First-principles data

PET-OMAD-S (machine-learned potential) predicts that hexagonal SnGe in P6₃mc (ε_biax = +2.4% in the (11-20) plane, all other strains zero) has an elastic strain energy of 11.00 meV atom⁻¹ and a mean in-plane stress (negative in compression) of 2.483 GPa. DFT-PBE predicts that orthorhombic ZrTiSi₂ in Pmm2 has a lattice constant a of 3.781 Å, a b lattice parameter of 3.873 Å, a cell length c of 4.486 Å, a calculated density of 4.936 g/cm^3 and an average nearest-neighbor distance of 2.708 Å. DFT (LDA) predicts that trigonal HfTa₂C₃ in P-3m1 ([1-100] axis strained uniaxially by -0.5%) has a D(E) averaged from about 0.2 eV below to about 0.2 eV above EF of 0.277 states/eV per atom. MACE-MPA-0 (machine-learned potential) gives orthorhombic Ta₂TiAl₉ in Fmmm a Hill shear modulus of 106.3 GPa, a VRH Young's modulus of 258.5 GPa, an isotropic Poisson ratio (VRH) of 0.216, a polycrystalline longitudinal sound velocity of 7.065 km s⁻¹, an isotropic aggregate VS of 4.252 km s⁻¹ and an elastic-constant Debye temperature TD of 563.2 K. PET-MAD-S 1.6 (machine-learned potential) predicts that cubic Ca₃PF₃ in Pm-3m has a polycrystalline longitudinal sound velocity of 6.356 km s⁻¹, an isotropic aggregate VS of 3.916 km s⁻¹ and an elastic-constant Debye temperature TD of 466.2 K. PET-OMat-S+D3(BJ) (machine-learned potential) gives rhombohedral Zn₂SeTe in R3m a volume per atom of 25.4 Å3/atom. r2SCAN+rVV10 gives tetragonal In₂AsN in P-4m2 ((001) in-plane biaxial strain of -1%) an elastic strain energy of 1.467 meV atom⁻¹ and a mean in-plane stress (negative in compression) of -0.964 GPa. DFT-PBE gives GaAlN2 in P3m1 (+0.75% uniaxial strain along [0001]) an average transverse strain of -0.135 %. DFT-PBE gives monoclinic SnGe₃HfSiN₈ in Pm (uniaxial ε_[100] = +1.5%, ε⊥ = 0) (remark: doubtful) a harmonic average of the effective mass of holes over crystal directions of 1.614 m₀. DFT-PBE predicts that InGa2Al2Sb5 in Cm has a volume per atom of 31.3 Å3/atom. DFT-PBE gives orthorhombic zinc tin nitride in Pna2₁ a lattice constant a of 5.906 Å, a b lattice parameter of 6.805 Å, a cell length c of 5.536 Å, a calculated density of 6.332 g/cm^3 and an average nearest-neighbor distance of 2.071 Å. When ZnSnN2 (Pna21) is measured, a = 5.954 Å (film, synchrotron XRD, on the paper's own axes). DFT-PBEsol predicts that tetragonal Ti₂CoCu in P4/mmm ([100] axis strained uniaxially by +2%) has a D(E) averaged from about 0.2 eV below to about 0.2 eV above EF of 1.168 states/eV per atom, an average vF of 2.616 10⁵ m/s, an elastic strain energy of 1.656 meV atom⁻¹ and a uniaxial stress (+ tensile, − compressive) of 2.567 GPa. PET-OMat-S (machine-learned potential) gives rhombohedral Mg₃ZnSSe₃ in R3m an enthalpy of formation of -1.14 eV per atom. MACE-MPA-0 (machine-learned potential) gives orthorhombic In₂Ga₂N₃As in Pmm2 ((100) in-plane biaxial strain of +1%) a volume per atom of 16.5 Å3/atom. SCAN predicts that cubic RuNi₂Cd in Fm-3m has a D(E) averaged from about 0.2 eV below to about 0.2 eV above EF of 0.974 states/eV per atom, an average vF of 2.721 10⁵ m/s, a spin polarisation in the vicinity of the Fermi level of -58.66 % and a largest atomic spin magnetic moment of 1.698 μ_B. DFT-PBEsol gives Rb2MnF6 in Fm-3m (+0.8% biaxial strain in the (111) plane) a largest atomic spin magnetic moment of 2.693 μ_B, an elastic strain energy of -0.089 meV atom⁻¹ and a mean in-plane stress (negative in compression) of 0.248 GPa. DFT (LDA) gives rutile zinc fluoride in P4₂/mnm a calculated VBM–CBM gap of 3.30 eV. When it is measured, the band gap is 7.0 eV. DFT-r2SCAN gives CsCl-type MnNi a net magnetic moment μ of 2.38 Bohr magnetons per atom. DFT-PBE predicts that Hf2GeSiO8 in Cmmm (remark: without LO-TO splitting) has a highest phonon wavenumber at q = 0 (without LO–TO splitting) of 803 1/cm. MACE-MPA-0 (machine-learned potential) gives rhombohedral FeNiSi₄ in R-3m a K0 of 147 GPa. GW (G0W0@PBE) predicts that hexagonal SrIn₂P₂ in P6₃/mmc has a calculated VBM–CBM gap of 0.87 eV. MACE-MPA-0 (machine-learned potential) gives monoclinic SnSiS₄ in P2 a volume per atom of 25.9 Å3/atom. DFT-PBEsol predicts that BaPbHf2O6 in P4/mmm (remark: doubtful) has a harmonic average of the effective mass of holes over crystal directions of 1.512 m₀. DFT-PBE gives tetragonal Hf₂ZrTiS₈ in P-42m (remark: doubtful: it includes the strain energy of another functional's geometry) an enthalpy of formation of -1.24 eV per atom. PET-MAD-S 1.6+D3(BJ) (machine-learned potential) predicts that orthorhombic In₃PAsSb in Imm2 (remark: without LO-TO splitting) has a highest phonon wavenumber at q = 0 (without LO–TO splitting) of 293 1/cm. SevenNet-0 (machine-learned potential) predicts that trigonal InSc₃Al₂N₆ in P3m1 (remark: without LO-TO splitting) has a highest phonon wavenumber at q = 0 (without LO–TO splitting) of 726 1/cm. DFT-PBEsol gives orthorhombic RuRhCo₂ in Cmmm a net magnetic moment μ of 0.48 Bohr magnetons per atom. HSE06@PBE gives a sheet of ZrNBr an electron affinity χ of 3.84 eV. DFT-PBEsol predicts that a freestanding sheet of indium monoselenide has an ionisation energy of 5.44 eV. PBE+D3(BJ) gives hexagonal TiMoSe₄ in P-6m2 (+2.25% shear deformation between [0001] and [11-20]) (remark: doubtful) a D(E) averaged from about 0.2 eV below to about 0.2 eV above EF of 0.230 states/eV per atom. DFT-PBEsol predicts that monoclinic Nb₆CP₅ in P2/m has an enthalpy of formation of -0.70 eV per atom. PBE0 gives SiGe in Ama2 (-0.8% uniaxial strain along [100]) a calculated minimum direct energy gap of 1.656 eV.